Computed values

HSE06 run on ordered In₀.₅Ga₀.₅As (#156) finished: calculated smallest direct gap = 0.313 eV [observed: In0.5Ga0.5As (alloy, F-43m): band gap 0.75 eV]
GW (G0W0@PBEsol) run on MoSSe (P-6m2), -0.8% uniaxial strain along [1-100] finished: calculated band gap = 1.06 eV [observed: MoSSe (P3m1): optical gap 1.68 eV (film, 1 layer, photoluminescence)]
TPSS run on BaSrZr₂O₆ (#123), biaxial ε_∥ = +3%, (001) plane finished: volume = 15.4 Å³ per atom
SevenNet-0 (machine-learned potential) run on BAl₅As₆ (#25) finished: shear modulus (Hill average) = 33.80 GPa, Young's modulus (Hill average) = 87.47 GPa, Poisson's ratio (Hill average) = 0.294, Vickers hardness (empirical estimate) = 5.104 GPa, longitudinal speed of sound in a polycrystal = 5.533 km/s, transverse speed of sound in a polycrystal = 2.990 km/s
PBEsol run on NaTaN₂ (#166) finished: static permittivity = 393.3
PBE run on ZrSi₃Ge₄ (#156) finished: density = 4.091 g/cm³, mean distance to the nearest neighbour = 2.451 Å, lattice constant a = 3.987 Å, lattice constant c = 13.74 Å, mean distance from the Zr site to its 4 nearest neighbours = 2.660 Å
revPBE run on GdYN2 (P-6m2) finished: largest spin moment on one atom = 6.894 μB
PBEsol run on Sc₂GaAlO₆ (#146) finished: volume = 10.3 Å³ per atom
PBE+D3(BJ) run on chalcopyrite silver aluminum selenide (#122), biaxial ε_∥ = -4.5%, (100) plane finished: calculated band gap = 1.16 eV [observed: unstrained AgAlSe2 (chalcopyrite, I-42d): band gap 2.55 eV]
PBE run on FeSe (iron selenide) (#194) finished: density of states within about 0.2 eV of the Fermi level = 1.106 states/eV per atom, mean Fermi velocity = 2.981 10⁵ m/s, spin polarisation near the Fermi level = -42.98 %, largest spin moment on one atom = 2.287 μB
PET-OMat-S (machine-learned potential) run on GeSi₂C₂Sn (#8), biaxial ε_∥ = +0.75%, (100) plane finished: volume = 15.6 Å³ per atom
GFN1-xTB (tight binding) run on PbGe₉ (#44), -3% [100] uniaxial strain finished: volume = 25.4 Å³ per atom